Simulation summary

Within LDA, AlTi (Pmmm) (ordered Pmmm structure) is found to have a calculated bandgap energy of 0.00 eV. Experimentally, AlTi (phase not stated) has a band gap of 0 eV (metallic, no gap).
Within GGA-PBEsol, h-NSc is found to have a crystallographic density D_x of 3.727 g/cm^3, an average distance from each atom to its closest neighbor of 2.131 Å, an a-axis length of 3.691 Å, a lattice parameter c of 4.454 Å and an average distance from the Sc site to its 4 nearest neighbors of 2.155 Å. In the lab, NSc (phase not stated) shows a density of 4.21 g/cm³ (theoretical density, cubic).
BaCaZrTiO6 (F-43m) was studied in rigid-ion Morse (force field), where its average volume per atom equals 13.2 Å³ per atom.
Within GGA-PBE, H4Li2Pt (I4/mmm) is found to have a Debye temperature derived from elastic moduli of 272.6 K.
Within r²SCAN, CHf2N (R-3m) is found to have a density of electronic states g(E) within roughly 0.2 eV on either side of the Fermi level of 0.211 states/eV per atom and an average v_F of 9.460 10⁵ m/s.
Within r²SCAN, ordered BaSe0.5S0.5 (P4/mmm) is found to have a min. optical phonon freq. at Γ (imag. as negative) of 58.25 1/cm.
Within AM05, a two-dimensional structure of BiS3Sb is found to have a calculated bandgap energy of 1.11 eV.
Within LDA, Re3Mn3In2C2 (P4mm) (+1% biaxial strain in the (110) plane) (remark: not the ground state) is found to have a net magnetic moment μ of 0.54 μB/atom.
Within GGA-PBE, CaCu5-type LaCo5 (P6/mmm) is found to have a density of electronic states g(E) within roughly 0.2 eV on either side of the Fermi level of 1.549 states/eV per atom, an electron spin polarization in an energy window around E_F of -79.76 % and a highest spin moment of any atom of 1.483 Bohr magnetons. Measurements on LaCo5 (P6/mmm) find an ordered moment of 1.6 μB (for Co, 293 K, time-of-flight neutron powder diffraction).
Al4AuCu (I422) (under uniaxial strain of +2% in the [001] direction) was studied in GGA-PBEsol, where its average volume per atom equals 16.1 Å³ per atom.
CdMg2O4Zn (P4/mmm) was studied in HSEsol, where its calculated E_g^dir equals 3.896 eV.
Within PET-OMat-S (machine-learned potential), AlMo3Nb3Pt (Pmm2) is found to have a Hill-averaged shear modulus G_H of 76.93 GPa, a VRH Young's modulus of 203.7 GPa, an isotropic Poisson ratio (VRH) of 0.324, a longitudinal acoustic velocity (polycrystalline average) of 5.466 km s⁻¹, a polycrystalline transverse sound velocity of 2.790 km s⁻¹ and a Debye temperature derived from elastic moduli of 365.1 K.
Within GGA-PBE, BiNaO2 (C2/c) is found to have a calculated bandgap energy of 1.22 eV.
ordered TaS0.5Se1.5 (R3m) ((0001)-plane biaxial strain: +3%) was studied in PBE+D3(BJ), where its calculated bandgap energy equals 0.00 eV.
ordered In0.8Al0.2As (I-4m2) (-2.4% [100] uniaxial strain, lateral dimensions fixed) was studied in PBE+D3, where its calculated bandgap energy equals 0.00 eV.
Within GGA-PBE, YGaAl2N4 (P3m1) is found to have a min. optical phonon freq. at Γ (imag. as negative) of 62.74 1/cm, a mean high-frequency relative permittivity of 6.038, a directionally averaged long-wavelength refractive index of 2.457 and a refractive index difference n_e − n_o of -0.113.
Zr2CuSe4 (Fd-3m) was studied in GFN1-xTB (tight binding) (remark: without LO-TO splitting), where its highest optical phonon frequency at Γ equals 249 1/cm.
Within GGA-PBE, Hf3N4Nb (R-3m) ((0001)-plane biaxial strain: -2%) is found to have an a-axis length of 3.128 Å, a lattice parameter c of 31.73 Å, a crystallographic density D_x of 12.68 g/cm^3, an average distance from each atom to its closest neighbor of 2.228 Å, a shortest center-to-vertex distance in the N coordination polyhedron of 2.209 Å and a longest N bond length in the first coordination shell of 2.256 Å.
Within GW (G₀W₀@PBEsol), tetragonal BaO3Ti is found to have a calculated bandgap energy of 3.40 eV. In experiments on BaO3Ti (P4mm), the band gap is 3.25 eV.
ordered Ge0.9375Si0.0625 (Pm) (under uniaxial strain of -4.5% in the [010] direction) was studied in Tersoff (force field), where its strain-induced change in total energy equals 20.20 meV/atom and its uniaxial stress (tension positive) equals -6.210 GPa.
Within r²SCAN, Li2CS3 (C2/m) (remark: doubtful: it includes the strain energy of another functional's geometry) is found to have an E_form of -0.51 eV/atom.
ordered GaSe0.5S0.5 (P63mc) ((0001)-plane biaxial strain: -0.5%) was studied in r2SCAN+D3(BJ), where its ε_zz (z normal to the (0001) plane) equals 0.245 %.
InLi2Sn (Fm-3m) (at 6 gigapascals) was studied in GGA-PBEsol, where its density of electronic states g(E) within roughly 0.2 eV on either side of the Fermi level equals 0.247 states/eV per atom.
Within EAM (force field), hcp Al is found to have a bulk modulus B of 81 GPa. Measurements on Al (Fm-3m) find a bulk modulus of 75.2 GPa (isothermal).
Within GGA-PBEsol, rutile F2Ni (P42/mnm) is found to have a crystallographic density D_x of 4.920 g/cm^3, an average distance from each atom to its closest neighbor of 1.983 Å, an a-axis length of 4.633 Å, a lattice parameter c of 3.040 Å and an average distance from the Ni site to its 6 nearest neighbors of 1.991 Å. In experiments on it, the density is 4.72 g/cm³ (pycnometry in benzene) and a = 4.65, c = 3.083 Å (rutile).
Within TPSS, PdPt2Si4Ti (Pm) is found to have a density of electronic states g(E) within roughly 0.2 eV on either side of the Fermi level of 0.563 states/eV per atom.
Within PBEsol+SOC, Al2NiRu (P4/mmm) ((001)-plane biaxial strain: -1.6%) is found to have a calculated bandgap energy of 0.00 eV.
Within RPBE, Ni3Pd2PtSi3 (Amm2) is found to have a density of electronic states g(E) within roughly 0.2 eV on either side of the Fermi level of 0.253 states/eV per atom.
NbRe3 (Cmmm) was studied in r²SCAN, where its density of electronic states g(E) within roughly 0.2 eV on either side of the Fermi level equals 0.907 states/eV per atom and its average v_F equals 5.463 10⁵ m/s.
B6La (Pm-3m) (at 4 gigapascals) was studied in MACE-MPA-0 (machine-learned potential) (remark: without LO-TO splitting), where its highest optical phonon frequency at Γ equals 1279 1/cm. Experimentally, B6La (Pm-3m) at ambient pressure has a highest zone-centre phonon of 1262 cm⁻¹ (single crystal, A1g mode, highest of the Raman-active modes, Raman scattering).
α-O2Pt (P-3m1) was studied in LDA, where its average volume per atom equals 10.8 Å³ per atom.
Sb2O3 (Fd-3m) (+0.5% biaxial strain in the (001) plane) was studied in r2SCAN+D3(BJ), where its conduction-band effective mass equals 0.57 m₀.